Calculated properties

| compound | space group | system | method | remark | result | experiment |
|---|---|---|---|---|---|---|
| CsO2Cl | Cmcm, No. 63 | +3% equibiaxial strain in (100) | GLLB-SC | doubtful: the differences between the cells may be largely numerical noise or rounding | mean electron mass 1.20 m_e | - |
| Ta3NbO10 | Cm | - | r²SCAN | doubtful | hole mass (harmonic mean over directions) 2.123 m_e | - |
| CdZnGeSe4 | I-4, No. 82 | - | HSE06 | doubtful | hole mass (harmonic mean over directions) 0.377 m_e | - |
| LiAlSe2 | I-42d, No. 122 | -2.4% uniaxial deformation along [100] | DD-RSH-CAM | - | calculated band gap 4.6 eV | unstrained LiAlSe2 (Pna21): band gap = 3.6 eV (powder, optical band gap) |
| MgZnSSe | P63mc | - | vdW-DF-C09 | - | volume 23 Å³/atom | - |
| Co2NiAl | Fm-3m, No. 225 | +1.6% uniaxial deformation along [111] | LDA (VWN) | - | net moment 0.5 μB/atom | - |
| CrSCl | Pmmn | - | LDA | - | volume 19 Å³/atom | - |
| Cu2BrI | - | sheet | HSEsol | doubtful | ionization energy 6.0 eV | - |
| YLuSb | P4/nmm | - | r²SCAN | - | bulk modulus 68 GPa | - |
| SbB2NAs2 | Imm2, No. 44 | - | rev-vdW-DF2 | - | density of states within about 0.2 eV of the Fermi level 0.244 states/eV per atom | - |
| Ga5N2P2As | Imm2, No. 44 | -2% uniaxial deformation along [010] | PBEsol | - | volume 16 Å³/atom | - |
| Ag2ZnSiTe4 | I-42m, No. 121 | - | PBEsol | - | volume 29 Å³/atom | - |
| Bi2O2Te | I4/mmm, No. 139 | +2.4% equibiaxial strain in (100) | rVV10 | - | density of states within about 0.2 eV of the Fermi level 0.071 states/eV per atom | - |
| Ag6Pd | R-3, No. 148 | - | PBEsol | without LO-TO splitting | top optical phonon 173 cm-1 | - |
| AgNCO | Pm | Pm order with 100% unlike pairs | r²SCAN | - | calculated band gap 2.5 eV | - |
| PtZr3S6Se2 | R-3m, No. 166 | - | r2SCANh | - | calculated band gap 1.0 eV | - |